Computed values

orthorhombic Pd₂YSr (Pmmn, no. 59), (001) face
functional: r2SCAN
surface formation energy: 0.4 J/m^2

rhombohedral Tl₂O (R3̄m, no. 166)
functional: r2SCAN+rVV10
density: 10.41 g cm⁻³
formation energy with respect to competing phases: -84 meV atom⁻¹
atomisation energy per atom: 3.20 eV per atom
experiment: Tl2O (rhombohedral, R-3m): density = 10.36 g/cm³

WSe2: monolayer WSe2 with 3 Si added and 2 Se removed, structure d7ee4d
functional: PBEsol
E_rel (start = 0): -0.53 eV

tetragonal Co₅Si₂B (I4/mcm, no. 140)
functional: r2SCAN
density: 7.56 g cm⁻³
formation energy with respect to competing phases: 27 meV atom⁻¹
atomisation energy per atom: 5.19 eV per atom
density of states at the Fermi energy: 0.46 per eV per atom

Si: silicon with 1 C, 1 P and 1 H added, and 1 Si removed, in charge state +2, structure 597d4f
functional: r2SCAN
E_rel (start = 0): 0.02 eV

rhombohedral NbHf₃C₂N₂ (R3̄m, no. 166)
functional: r2SCAN
formation energy per atom: -1.4 eV per atom

hexagonal BN (P6̄m2, no. 187)
functional: r2SCAN+D4
formation energy per atom: -1.4 eV per atom
experiment: BN (hexagonal, P63/mmc): formation enthalpy = -254.4 kJ/mol (298 K)

triclinic SnAgF₇ (P1̄, no. 2)
functional: rev-vdW-DF2
theoretical bandgap energy: 1.1 eV

H|Si2|H at +0.7% strain with 18.5×10¹² electrons per cm²
functional: LDA (charged gate)
Stark-effect gap shift ΔEg: -5 meV
gate bias (VG): 2.13 V
capacitance-equivalent oxide thickness: 1.64 nm

tetragonal BaTl₂F₄ (I4/mmm, no. 139)
functional: r2SCAN+rVV10
mean atomic volume: 20 Å3/atom

AlN: AlN with 1 Ge, 1 O and 1 H added, and 1 Al and 2 N removed, structure d46039
functional: PBEsol
E_rel (start = 0): -2.92 eV

RaNiSi (C2/m), (130) surface, no spin
functional: r2SCAN
work function φ: 3.1 eV

monoclinic FeAsP₃ (C2/c, no. 15)
functional: r2SCAN+rVV10
mean atomic volume: 15 Å3/atom

CaAlSiN3 (Cc)
functional: PBEsol ΔSCF, scaled to measurement
est. first 4f-to-5d transition energy of Ce(III) in absorption: 2.67 eV

Cu: the Cu(111) surface with 1 O and 1 Si added, structure c40bd5
functional: PBEsol
E_rel (start = 0): -0.02 eV

orthorhombic ZrNF (Pmmn, no. 59)
functional: r2SCAN
density: 5.28 g cm⁻³
formation energy with respect to competing phases: 88 meV atom⁻¹
atomisation energy per atom: 6.52 eV per atom